First-principles data

HSE12s+SOC predicts that the (100) surface of Sr5Se4Te (I4/m) (14.9 Å film) has a calculated electronic band gap of 2.70 eV. HISS gives the (1 1 0) surface of SrV₃O₈ (C2/m) (d_slab = 9.3 Å) a calculated electronic band gap of 3.64 eV. HSE gives Rb₂CaZn₂Se₄ (C2/m) a calculated electronic band gap of 2.77 eV. HSEsol gives cotunnite (PbCl2) (Pnma) a calculated electronic band gap of 3.83 eV. Measurements on it find a band gap of 4.86 eV (probably a direct gap, at an unstated temperature, from optical spectra, on microcrystals embedded in NaCl). GGA-PBEsol gives Ru₃Co₂ (P3̄m1) a calculated electronic band gap of 0.00 eV. r²SCAN gives the (112̄0) surface of SrZnBiH (P3m1) (d_slab = 6.7 Å) a calculated electronic band gap of 1.56 eV. HSE predicts that the (1 0 0) surface of PtAg₃ (I4/mmm) (d_slab = 6.1 Å) has a calculated electronic band gap of 0.00 eV. HSE12s predicts that Ni5S5O3 (Cm) has a calculated electronic band gap of 0.00 eV. HSE predicts that Fr₃Cu₂AgSb₂ (C2/m) has a calculated electronic band gap of 1.75 eV. r2SCAN+D3(BJ) gives a two-dimensional structure of CaZnAsCl (R3̄m) (1L nanosheet) a calculated electronic band gap of 1.39 eV. HSE predicts that the (112̄0) surface of PdCo₂NiGe₂ (P3m1) (d_slab = 4.0 Å) has a calculated electronic band gap of 0.00 eV. MS2 gives CsKTaBr4I2 (I-4m2) a calculated electronic band gap of 0.00 eV. HSE gives Pd₈GaGe₂ (Immm) a calculated electronic band gap of 0.00 eV. rev-vdW-DF2+SOC predicts that a (001)-oriented film of VCuAl (thickness ~8 Å, Au replacing the outermost Cu atoms) has a calculated electronic band gap of 0.00 eV. WC gives Ti₂RuSi₂ (P4/mbm) a calculated electronic band gap of 0.00 eV. HSE gives the (110) surface of Sr2SiO4 (P21/m) (7.7 Å film) a calculated electronic band gap of 3.77 eV.